DFT results

When RbLuOF2 (P4/mmm) is calculated with hybrid DFT (HSE06), the calculated band gap is 4.76 eV. We ran hybrid DFT (HSE06) on Rb3AgI4 (P-421c) and found that its calculated band gap is 4.15 eV. When NaCrN2 (R-3m) is calculated with DFT (r2SCAN), the calculated band gap is 0.00 eV. When α-yttrium sulfide fluoride (P4/nmm) is calculated with hybrid DFT (HSE06), the calculated band gap is 2.24 eV. We ran hybrid DFT (HSE06) on Be11C4N2 (Amm2) and found that its calculated band gap is 1.78 eV. When YRu3B2 (P6/mmm) (no spin) is calculated with DFT (r2SCAN), the calculated band gap is 0.00 eV. Measurements on YRu3B2 (P6/mmm) find a band gap of 0 eV (a metal, no gap). When Ba2HfReO6 (P4/mmm) is calculated with hybrid DFT (HSE06), the calculated band gap is 2.69 eV. When Na3PSe4 (P-421c) is calculated with DD-r2SCANH with spin-orbit coupling, the calculated band gap is 2.74 eV. When Na3Al2Sn2Bi (Cmcm) is calculated with r2SCAN+rVV10, the calculated band gap is 0.00 eV. When Cs6CaP2Te (R-3m) is calculated with DFT (PBE), the calculated band gap is 0.09 eV. When CsRbO (R-3m) is calculated with DFT (r2SCAN), the calculated band gap is 1.38 eV. We ran DFT (r2SCAN) on NaCa2ZrF8 (P4/mmm) and found that its calculated band gap is 0.40 eV. When YMn6Ge2 (I4/mmm) is calculated with r2SCAN+rVV10, the calculated band gap is 0.00 eV. When mercury chromite (HgCr2O4) (Fd-3m) is calculated with DFT (PBEsol), the calculated band gap is 0.38 eV. We ran hybrid DFT (HSE06) on NaLiTa2O6 (P-31m) and found that its calculated band gap is 5.73 eV. We ran hybrid DFT (HSE06) on CdTiI6 (R3) and found that its calculated band gap is 1.72 eV. When LiBaScSe3 (C2/m) is calculated with vdW-DF3-opt2, the calculated band gap is 1.05 eV. We ran hybrid DFT (HSE06) on Na2MgAlF7 (Imma) and found that its calculated band gap is 9.19 eV. We ran DFT (r2SCAN) on VNiSi (Pnma) (ISPIN = 1) and found that its calculated band gap is 0.00 eV. We ran GW (G0W0 from r2SCAN) on SiO2N (I41/amd) and found that its calculated band gap is 10.97 eV. When barium aluminum tantalate (Ba2AlTaO6) (Fm-3m) is calculated with hybrid DFT (HSE06), the calculated band gap is 5.18 eV. We ran hybrid DFT (HSE06) on chalcopyrite LiGaTe2 (I-42d) and found that its calculated band gap is 2.51 eV. In the lab, it shows a band gap of 2.41 eV (chalcopyrite, single crystal, 298 K). When sodium tetrafluorobromate(III) (NaBrF4) (I4/mcm) is calculated with r2SCAN+rVV10, the calculated band gap is 3.53 eV. When defect chalcopyrite CdGa2Te4 (I-4) is calculated with HSE06 with spin-orbit coupling, the calculated band gap is 1.66 eV.